Calculated properties

| crystal | space group | system | functional | remark | result | measured |
|---|---|---|---|---|---|---|
| Ti4NiGaN2 | P-6m2 | - | PET-OMat-S (machine-learned potential) | - | lowest optical phonon at the zone centre (negative if imaginary) 82.58 cm⁻¹ | - |
| CaYRhPd | F-43m | neutral Pd-on-Ca antisite, 32-atom cell | r2SCAN | - | mean outward shift of the defect site's first shell of neighbours -0.047 Å; largest shift of a host atom 0.139 Å | - |
| D022 Pd₃In | - | nickel at the palladium position (site 1 of 2), 1 out of 24 | r²SCAN+rVV10 | - | density of states within about 0.4 eV of the Fermi level 0.536 states/eV per atom | - |
| KNaPH | P3m1 | - | PBEsol | - | hole mass (harmonic mean over directions) 1.020 m_e; shear modulus (Hill average) 9.51 GPa; Young's modulus (Hill average) 24.36 GPa; elastic constant C11 46.47 GPa; elastic constant C12 19.00 GPa | - |
| Ge₃Si₂C | I4̄m2 | neutral germanium vacancy (next to 4 Si), pure-element reservoirs, 54-atom supercell | PBEsol | - | formation energy 1.39 eV | - |
| V₃Cu | Cmmm | (100) surface, thickness t = 9.2 Å | optB88-vdW | doubtful: it includes the strain energy of another functional's geometry | surface energy 2.55 J/m² | - |
| Sr₂Pt₄Ga₃As | C222 | neutral gallium vacancy (4-fold site), cell size N_atoms = 30 | PBEsol | - | density of states within about 0.4 eV of the Fermi level 0.403 states/eV per atom | - |
| Cu₂Ti₃O₈ | C2/m | neutral lithium at an interstitial site, cell size N_atoms = 26 | HSE06 | not the ground state | net spin moment of the cell 3 μB | - |
| Ti₂NiZn₅ | I4/mmm | neutral nickel-on-titanium antisite defect, pure-element reservoirs, 32-atom supercell | HSE06 | doubtful: it includes the strain energy of another functional's geometry | formation energy -0.79 eV | - |
| Y₃C | Immm | - | r2SCAN | - | density of states within about 0.4 eV of the Fermi level 1.027 states/eV per atom; shear modulus (Hill average) 36.69 GPa; Young's modulus (Hill average) 90.89 GPa; Poisson's ratio (Hill average) 0.239; longitudinal speed of sound in a polycrystal 4.889 km/s; transverse speed of sound in a polycrystal 2.864 km/s | - |
| AlB2-type BaGa₂ | - | - | r²SCAN+rVV10 | - | volume 28.4 Å³ per atom | - |
| GdNbO₄ | C2/c | hydrogen at the oxygen position (4-fold site), H doping level: 6.25% | HSE06 | - | computed widest gap near the Fermi level 3.223 eV; computed gap between filled and empty levels 1.720 eV; net spin moment of the cell 27 μB; largest spin moment on one atom 6.942 μB | undoped GdNbO4 (monoclinic fergusonite, C2/c): band gap 4.93 eV (powder, UV-vis diffuse reflectance) |
| W₃SnS₄Se₄ | Pm | neutral tin-on-tungsten antisite defect (next to 1 S and 5 Se), cell size N_atoms = 24 | LDA | - | density of states within about 0.4 eV of the Fermi level 0.417 states/eV per atom | - |
| Ta₅W₂CN₆ | P3m1 | - | MACE-MPA-0 (machine-learned potential) | - | bulk modulus 353 GPa | - |
| Y₂Ni₂Te | P6̄m2 | (112̄0) surface, thickness t = 8.0 Å | MS1 | - | density of states within about 0.2 eV of the Fermi level 0.681 states/eV per atom | - |
| LaRu2Ge2 | I4/mmm | - | r²SCAN+SOC | - | formation energy -0.74 eV per atom | - |
| AgCu₂I₄ | I4̄ | neutral silver vacancy, cell size N_atoms = 35 | LDA | - | density of states within about 0.4 eV of the Fermi level 0.865 states/eV per atom | - |
| Ag₂SiTe₃ | Cmc2₁ | (010) surface, thickness t = 11.4 Å | PBEsol | - | ionization potential 4.96 eV | - |
| NaP₂SbS₆ | P2₁ | nitrogen at the sulfur position (site 5 of 6), 1 out of 24 | r2SCAN | doubtful: a missing or small moment may come from starting with too little spin, or none | computed widest gap near the Fermi level 2.313 eV; computed gap between filled and empty levels 0.000 eV | - |
| Bi₃Se₃O | P6₃/m | - | PBEsol | - | lowest optical phonon at the zone centre (negative if imaginary) 23.17 cm⁻¹ | - |
| Ca2IrZn6 | P-3m1 | (0001) surface, 17.9 Å film | optPBE-vdW | - | density of states within about 0.2 eV of the Fermi level 0.488 states/eV per atom | - |
| β′-MoO₃ | - | gold at the molybdenum position (6-fold site), 1 out of 8 | WC | doubtful: it includes the strain energy of another functional's geometry | substitution energy 11.75 eV | - |
| TiSn₄S₉Se | Cm | isolated sheet, 2-layer | vdW-DF-cx | - | ionization potential 6.14 eV | - |
| monoclinic ScOF | P21/c | (010) surface, 5.1 Å film | PBEsol | - | electron affinity 1.19 eV | - |